Simulation summary

Within PET-OMAD-S (machine-learned potential), Ti2SeS (Imm2) is found to have a ΔH_f of -1.43 eV per atom.
Within DFT-PBEsol, ilmenite CdSnO3 (R-3) is found to have a ΔH_f of -1.33 eV per atom.
A two-dimensional (2D) nanosheet of monoclinic Bi₂Sb₂Se₃Te₃ (C2/m) (1 ML) was studied in PBEsol+D3 (remark: doubtful: it includes the strain energy of another functional's geometry), where its ΔH_f equals -0.16 eV per atom.
tetragonal Ba₂ZrSnO₆ (P4/mmm) was studied in MACE-MPA-0 (machine-learned potential), where its ΔH_f equals -2.86 eV per atom.
Within DFT-PBE, HfZrNb2O8 (I-42m) (remark: doubtful: it includes the strain energy of another functional's geometry) is found to have a ΔH_f of -2.91 eV per atom.
Within DFT-PBEsol, PtNiGe2 (P21/m) is found to have a ΔH_f of -0.45 eV per atom.
Within DFT-PBEsol, orthorhombic ordered W₀.₅Mo₀.₅Pt (Pmm2) is found to have a ΔH_f of -0.32 eV per atom.
Within PBE+D3, monoclinic BiSb₃Se₃Te₃ (Pm) (remark: doubtful: it includes the strain energy of another functional's geometry) is found to have a ΔH_f of -0.22 eV per atom.
trigonal magnesium silicon arsenide (MgSiAs₂) (P3m1) was studied in DFT-PBEsol, where its ΔH_f equals -0.11 eV per atom.
Within PBE+D3(BJ), BeZn2S2Te (Imm2) (remark: doubtful: it includes the strain energy of another functional's geometry) is found to have a ΔH_f of -0.66 eV per atom.
Within DFT-PBE, monoclinic Ag₂P₂TeS₅ (Cm) is found to have a ΔH_f of -0.12 eV per atom.
tetragonal CoAgCu₂ (P4/mmm) was studied in DFT-PBE, where its ΔH_f equals 0.18 eV per atom.
B2 TiZn (Pm-3m) was studied in DFT-PBE (remark: doubtful: it includes the strain energy of another functional's geometry), where its ΔH_f equals -0.19 eV per atom.
trigonal ordered In₀.₅Ga₀.₅Sb (P3m1) was studied in PBE+D3 (remark: doubtful: it includes the strain energy of another functional's geometry), where its ΔH_f equals -0.10 eV per atom.
Within DFT-PBEsol, rhombohedral GaBiO₃ (R3c) (remark: doubtful: it includes the strain energy of another functional's geometry) is found to have a ΔH_f of -1.55 eV per atom.
α-titanium(II) oxide (C2/m) was studied in WC (remark: doubtful: it includes the strain energy of another functional's geometry), where its ΔH_f equals -2.74 eV per atom. In experiments on it, the formation enthalpy is -542.6 kJ/mol, or -2.812 eV/atom (298 K, Kubaschewski thermochemical tables).
monoclinic Ge₇Si₅ (Cm) was studied in PET-MAD-S 1.6 (machine-learned potential), where its ΔH_f equals 0.00 eV per atom.
Within DFT-PBEsol, rhombohedral Ta₃NbC₃ (R3m) is found to have a ΔH_f of -0.62 eV per atom.
rhombohedral lithium selenogallate (LiGaSe₂) (R3m) was studied in PET-OMAD-S+D3(BJ) (machine-learned potential), where its ΔH_f equals -0.76 eV per atom.
A sheet of GeSb2SeTe3 (R3m) (1 layer) was studied in rev-vdW-DF2, where its ΔH_f equals -0.08 eV per atom.
monoclinic InAlGa₂As₃Sb (Cm) was studied in DFT-PBEsol, where its ΔH_f equals -0.22 eV per atom.
orthorhombic K₅NaMnCl₈ (Immm) was studied in PET-OMat-S (machine-learned potential), where its ΔH_f equals -1.92 eV per atom.
Within SevenNet-l3i5+D3(BJ) (machine-learned potential), orthorhombic LaYO₂I₂ (Imma) is found to have a ΔH_f of -2.96 eV per atom.
tetragonal Cs₂FI (P4/mbm) was studied in PET-MAD-S 1.6 (machine-learned potential), where its ΔH_f equals -2.32 eV per atom.